First-principles data

At the PBE+D3(BJ) level, 2H-SnS2 (space group P-3m1) (+3.6% shear strain between [1-100] and [0001]) (remark: without LO-TO splitting) shows a highest zone-center phonon of 335 cm⁻¹. In the lab, unstrained SnS2 (P-3m1) shows a highest zone-centre phonon of 339 cm⁻¹ (single crystal, room-temperature far-infrared reflectivity).